DFT results

WMo2GeSi5 in Cm by PET-OMAD-S (machine-learned potential) → bulk modulus B 201 GPa
B1 scandium nitride(001), 11.3 Å film by GGA-PBE → surface energy σ 1.18 J/m2
alpha-cristobalite-like carbon dioxide(100), 6.1 Å film by HSE06@PBE → computed band-gap energy 7.20 eV
ordered Hf0.5Zr0.5S2(010) in P21/c, 6.3 Å film by HSE06@PBE → computed direct gap E_g,dir 3.278 eV
ordered Sc0.8Al0.2N(100) in C2/m, 9.1 Å film by GGA-PBE → surface energy σ 3.30 J/m2
cubic barium stannate by r²SCAN → atomic volume 14.1 Å^3/atom; vs measured: volume 13.87 Å³/atom (diffraction)
ordered Sn0.75Ge0.25S, two-dimensional crystal by GGA-PBE → average nearest-neighbor distance ⟨d_NN⟩ 2.521 Å, geometric thickness (center to center of the outermost atoms) 2.882 Å, unit-cell edge length a 8.059 Å, unit-cell parameter b 8.523 Å, mean nearest-neighbour (NN) distance of germanium for a coordination number of 3 2.467 Å, mean nearest-neighbour (NN) distance of tin for a coordination number of 3 2.708 Å
ordered In0.5Ga0.5P in Pmn21 by GFN1-xTB (tight binding) → atomic volume 24.0 Å^3/atom
ordered Ga0.5Al1.5O3(11-20) in R-3, 7.3 Å film by HSE → ionization energy 8.93 eV
antimony telluride (Sb2Te3), substitutional Si impurity at the Sb site in a sheet, 25% Si by SCAN → WF 4.85 eV
CoRh(10-10) in R-3m, 4.6 Å film by GGA-PBE → D(E) averaged from about 0.2 eV below to about 0.2 eV above E_F 1.466 states/eV per atom, spin polarisation near the Fermi level -29.06 %, largest local magnetic moment (spin contribution) 2.007 Bohr magnetons
Al3Lu(0001) in P63/mmc, 6.9 Å film by r²SCAN → surface energy σ 1.29 J/m2
Cu2AgNi(100) in I-4m2, 5.5 Å film by LDA (remark: doubtful: it includes the strain energy of another functional's geometry) → surface energy σ 1.91 J/m2
scandium(III) sulfide (Sc2S3) in C2/m by vdW-DF-cx → computed direct gap E_g,dir 1.418 eV; vs measured: Sc2S3 (Fddd): band gap 2.8 eV
PtZrS2Se2 in Pm by LDA → harmonic mean of the directional hole effective masses 0.712 m_e
NaBi, (110) film, about 14 Å thick ({100} on the underlying cubic axes), with Cd for the outermost Na by r²SCAN → WF 4.25 eV
ordered Rb0.5Na0.5F(110) in P4/mmm, 13.2 Å film by LDA (remark: doubtful: it includes the strain energy of another functional's geometry) → surface energy σ 0.08 J/m2
Hg3SeTe2 in I-4m2, (100) surface, 6.8 Å film by r²SCAN → CBM depth below vacuum 4.36 eV
NiPtSi(100) in I-4m2, 3.9 Å film by r²SCAN → D(E) averaged from about 0.2 eV below to about 0.2 eV above E_F 0.485 states/eV per atom
MoTaSe4 in P-6m2, neutral Se monovacancy (next to 3 Mo), under -0.75% of biaxial strain in the (0001) plane, 24-atom cell by optB88-vdW → D(E) averaged from about 0.4 eV below to about 0.4 eV above E_F 0.474 states/eV per atom
NbSbF in R3m, (11-20) surface, 7.6 Å film by GGA-PBE (remark: doubtful: it includes the strain energy of another functional's geometry) → surface energy σ 0.23 J/m2
calcite-type iron borate in R-3c, neutral B monovacancy, 40-atom cell by GGA-PBE → total magnetization of the cell 2.999 Bohr magnetons, largest local magnetic moment (spin contribution) 3.869 Bohr magnetons
scandium monogermanide (ScGe) in Cmcm, (001) facet, 9.3 Å film by GGA-PBEsol → average nearest-neighbor distance ⟨d_NN⟩ 2.643 Å, slab thickness d between the centres of the outermost atoms 7.819 Å, shortest interatomic contact 2.518 Å
ordered HfSe0.25S0.75Te, two-dimensional crystal by rSCAN → ionization energy 4.85 eV
Ge3Si2C(100) in Imm2, 3.6 Å film by r²SCAN → ionization energy 5.21 eV
ordered Ge0.25Si0.75C in P3m1, substitutional N impurity at the C site (site 1 of 4), 1 in 16 by LDA (remark: doubtful: it includes the strain energy of another functional's geometry) → substitution energy -0.50 eV
NbWSe4 in C2/m, sheet, 1 layer by rev-vdW-DF2 (remark: doubtful: it includes the strain energy of another functional's geometry) → heat of formation -0.59 eV per atom
GeSi2N4 in Pm, neutral N monovacancy (site 3 of 8), 28-atom cell by GGA-PBE (remark: doubtful) → total magnetization of the cell 0.498 Bohr magnetons, largest local magnetic moment (spin contribution) 0.074 Bohr magnetons
CuAl in R-3m by PBE+D3(BJ) → D(E) averaged from about 0.4 eV below to about 0.4 eV above E_F 0.331 states/eV per atom
BeO in P42/mnm by HSE → computed largest energy gap near the Fermi level 9.127 eV, computed gap between the highest occupied and lowest unoccupied levels 9.127 eV; vs measured: BeO (P63mc): band gap 10.6 eV
InNi2Zr2(100) in P4/mbm, 7.1 Å film by MACE-MPA-0 (machine-learned potential) → surface energy σ 1.70 J/m2
hexagonal-diamond germanium in P63/mmc, neutral interstitial H atom, 36-atom cell, from the pure elements by optB86b-vdW (remark: doubtful: it includes the strain energy of another functional's geometry) → defect formation enthalpy ΔH_f 1.60 eV